Calculated properties

[PBE] Ta2O5 (tantalum pentoxide) (space group #65), under uniaxial strain of +1.5% in the [001] direction (remark: doubtful): strain-induced change in total energy = 6.204 meV atom⁻¹
[LDA] rock-salt PbSe (space group Fm-3m): isotropic shear modulus μ (Hill approximation) = 34.89 GPa, E_VRH = 87.48 GPa, elastic stiffness c11 = 154.4 GPa, elastic stiffness c12 = 11.55 GPa, elastic stiffness c44 = 20.64 GPa, polycrystalline Poisson's ratio ν (Hill average) = 0.254; vs experimental value: shear modulus 26.2 GPa (isotropic average of measured elastic constants), Young's modulus 64.3 GPa (polycrystal, resonant ultrasound spectroscopy), C11 123.7 GPa (300 K), C12 19 GPa (300 K), C44 15.9 GPa (rock salt, 298 K), Poisson's ratio 0.29 (300 K, ultrasonic pulse-echo)
[PBEsol] Cd6S3Te2Se (space group #157): calculated direct band gap = 0.183 eV
[LAK] ordered IrAl0.25Ga0.75 (space group #229) (remark: doubtful): N(E) within ~0.2 eV of E_F = 0.315 states/eV per atom
[r²SCAN] Cu3Au-type AuAg3: cell volume per atom = 17 Å^3/atom
[PET-OMAD-S+D3(BJ) (machine-learned potential)] Sr2SnTiO6 (space group #225), under uniaxial strain of +1.2% in the [110] direction: cell volume per atom = 12 Å^3/atom
[PBE+D3(BJ)] SeS2 (selenium disulfide) (space group #5), (010) in-plane biaxial strain of -2%: a-axis length = 6.991 angstrom, length of lattice vector b = 4.396 angstrom, c = 9.125 angstrom, mass per unit volume = 3.390 g/cm3, ⟨d_NN⟩ = 2.139 angstrom, shortest center-to-vertex distance in the Se coordination polyhedron = 2.264 angstrom
[r²SCAN] SrCaTiMnO6 (space group #47), (001) in-plane biaxial strain of +1.5%: net magnetization = 0.3 Bohr magnetons per atom
[PBEsol] AgNO3 (silver nitrate) (space group #161), under uniaxial strain of +2% in the [0001] direction: strain-induced change in total energy = 0.142 meV atom⁻¹, uniaxial stress (tension positive) = 0.382 GPa
[SCAN] NbWSe4 (space group #187), under uniaxial strain of -4.5% in the [1-100] direction: N(E) within ~0.2 eV of E_F = 0.445 states/eV per atom
[MACE-MPA-0+D3(BJ) (machine-learned potential)] Zn2SO4 (space group P2/c), +1.5% biaxial strain in the (001) plane, other dimensions held: strain-induced change in total energy = 1.649 meV atom⁻¹, avg. in-plane stress (+ = tension) = 1.191 GPa
[PBEsol] Ni4Ag5Sn3 (space group #156), pressurized to 6 GPa: a-axis length = 4.369 angstrom, c = 10.86 angstrom, mass per unit volume = 10.46 g/cm3, ⟨d_NN⟩ = 2.589 angstrom, shortest center-to-vertex distance in the Ag coordination polyhedron = 2.564 angstrom, distance from Ag to its farthest first-shell neighbor = 3.400 angstrom
[PBEsol] MgCd3SSe3 (space group #160), shear strain of +5.4% between the [1-100] and [11-20] directions: ⟨d_NN⟩ = 2.566 angstrom, shortest center-to-vertex distance in the S coordination polyhedron = 2.527 angstrom, distance from S to its farthest first-shell neighbor = 2.575 angstrom
[non-SCC DFTB (tight binding)] SiO2 (silica) (space group #179), +1.5% strain along [0001], no Poisson relaxation: strain-induced change in total energy = 1.999 meV atom⁻¹, uniaxial stress (tension positive) = 2.481 GPa
[r²SCAN+D3(BJ)] Ge2O3H2 (space group #148): calculated VBM–CBM gap = 4.9 eV
[r²SCAN] Cs2AuCuO2 (space group #12): cell volume per atom = 28 Å^3/atom
[SCAN] Cd2SeTe (space group P-4m2) (remark: doubtful: it includes the strain energy of another functional's geometry): ΔE_f = -0.6 eV per atom
[HSE06@PBE] Mo2SeTe3 (space group P3m1): calculated VBM–CBM gap = 1.0 eV
[PBEsol] zincblende Si0.5Ge0.5: isotropic shear modulus μ (Hill approximation) = 56.30 GPa, E_VRH = 137.3 GPa, total-energy difference E − E_P-3m1 = -4.36 meV atom⁻¹
[PBEsol0] ordered BeSe0.75S0.25 (space group #215): calculated direct band gap = 4.064 eV
[HSE06@PBE] CdSnO3 (cadmium metastannate) (space group #8), (100) in-plane biaxial strain of +2%: calculated direct band gap = 1.715 eV; vs experimental value: unstrained CdSnO3 (Pnma): optical gap 3.0 eV (at an unstated temperature)
[PBEsol] InGaS3 (space group #12), (001) in-plane biaxial strain of -0.5%: calculated VBM–CBM gap = 0.7 eV; vs experimental value: unstrained InGaS3 (P61): band gap 2.73 eV (imaging spectroscopic ellipsometry)
[MS2] Sb5AlAs6 (space group #115), pressurized to 6 GPa: N(E) within ~0.4 eV of E_F = 0.368 states/eV per atom
[SevenNet-0 (machine-learned potential)] InGa3Al2N6 (space group #8), (001) in-plane biaxial strain of +0.75%: strain-induced change in total energy = 1.527 meV atom⁻¹, avg. in-plane stress (+ = tension) = 2.692 GPa
[GFN1-xTB (tight binding)] InGaAl4As6 (space group #156): cell volume per atom = 23 Å^3/atom
[HSE06] SnO (tin monoxide) (space group #129), using the PbO cell parameters: calculated direct band gap = 2.573 eV; vs experimental value: unstrained SnO (P4/nmm): smallest direct gap 2.27 eV
[PBE0@PBE] MgSn5O6 (space group Cm), at 5 GPa: calculated VBM–CBM gap = 1.3 eV
[PET-OMat-S (machine-learned potential)] TiNb2N3 (space group P-3m1): incompressibility = 274 GPa
[PBE0@PBE] rocksalt potassium fluoride, (001) in-plane biaxial strain of +1.6%: calculated direct band gap = 9.013 eV; vs experimental value: unstrained KF (Fm-3m): optical gap 9.8 eV (lowest absorption peak)
[r²SCAN] Cd3Hg2S3Se2 (space group #160): cell volume per atom = 27 Å^3/atom
[PBEsol] NbWO4 (space group #65), +1.6% strain along [010], no Poisson relaxation: ⟨d_NN⟩ = 2.006 angstrom, shortest center-to-vertex distance in the Nb coordination polyhedron = 2.061 angstrom, distance from Nb to its farthest first-shell neighbor = 2.065 angstrom
[PBEsol] NdNiO3 (space group #221) (remark: not the ground state): mass per unit volume = 8.008 g/cm3, ⟨d_NN⟩ = 2.021 angstrom, a-axis length = 3.733 angstrom, average nearest-neighbor distance at the 6-coordinate Ni site = 1.867 angstrom